Calculations on RbKZrO3 (Cc) with r2SCAN+rVV10 yield a mass per unit volume of 3.97 g/cm3, a ΔE vs. competing phases of 18 meV/atom and a cohesive energy of the solid of 5.43 eV atom⁻¹.
With r2SCAN, we obtain for Mg$_2$BaGe$_2$ (I4/mmm, no. 139) an atomic volume of 24.7 Å³/atom. Measurements on Mg2BaGe2 (I4/mmm) find a volume of 24.71 Å³/atom (diffraction).
With r2SCAN, we obtain for iron disilicide (C2/m, no. 12) (remark: the magnetic order is undecided) a net magnetic moment μ of 0.04 μ_B/atom.
Calculations on Ru$_2$ThP$_2$ (I4/mmm, no. 139) with r2SCAN yield a net magnetic moment μ of 0.00 μ_B/atom.
Calculations on antifluorite potassium chloroplatinate with HSE06 yield a calculated band gap of 3.11 eV.
With r2SCAN, we obtain for Ba$_2$Na$_6$K$_4$O$_7$ (P$\bar{3}$m1, no. 164) a formation energy of -1.56 eV atom⁻¹.
With our DFT code (PBEsol), we obtain for Ge: germanium with 1 B and 1 N added, and 3 Ge removed, in charge state −1, structure d27bec a net change in energy since the start of -0.34 eV.
Calculations on NaBiO3 (R3c) with r2SCAN+U yield an atomic volume of 13.2 Å³/atom. When NaBiO3 (R-3) is measured, the volume is 14.31 Å³/atom (diffraction).
With G₀W₀@r2SCAN, we obtain for α-LiAlO2 (R-3m) a smallest direct quasiparticle gap from G0W0 on top of r2SCAN of 10.30 eV and an offset of the smallest direct gap above the band gap in G0W0 starting from r2SCAN of 0.12 eV.
Calculations on InPd$_2$Ba$_2$(110) (Fdd2, no. 43) with r2SCAN yield a surface energy γ of 0.61 J m⁻².
With VASP (PBE), we obtain for a 0.8 µm AlAs film with a doping density of 1 × 10^15 cm^-3 (remark: an upper limit) a log₁₀ of the tunnelling current density J$_t$ at the breakdown voltage of -20 A/cm².
Calculations on RhSr (P6$_3$/mmc, no. 194) with r2SCAN yield a mass per unit volume of 5.79 g/cm3, a ΔE vs. competing phases of 2 meV/atom, a cohesive energy of the solid of 3.85 eV atom⁻¹ and a D(E$_F$) of 0.35 per eV per atom.
Calculations on tetragonal lithium indium oxide (start: r²SCAN) with GW (G₀W₀@r2SCAN) yield a calculated band gap of 3.92 eV. When it is measured, the optical gap is 4.0 eV (from a Tauc plot, at an unstated temperature, by diffuse reflectance, on a powder).
With VASP (PBE, rigid bands), we obtain for F|Ge2|F at +1.6% strain with 5×10¹² electrons per cm² a Stark-effect gap shift ΔE$_g$ of -10 meV.
Calculations on PdLi$_2$H (P3m1, no. 156) (face: (0 0 1)) with r2SCAN, with faces that a learned potential relaxed and DFT didn't yield a 5 nm particle formation energy from slabs optimized with a machine learning potential rather than DFT of -0.266 eV atom⁻¹.
Calculations on CsSn2O2F5 (Cmmm) with r2SCAN+rVV10 (remark: or more) yield a highest hole effective mass in any crystal direction of 50 mₑ.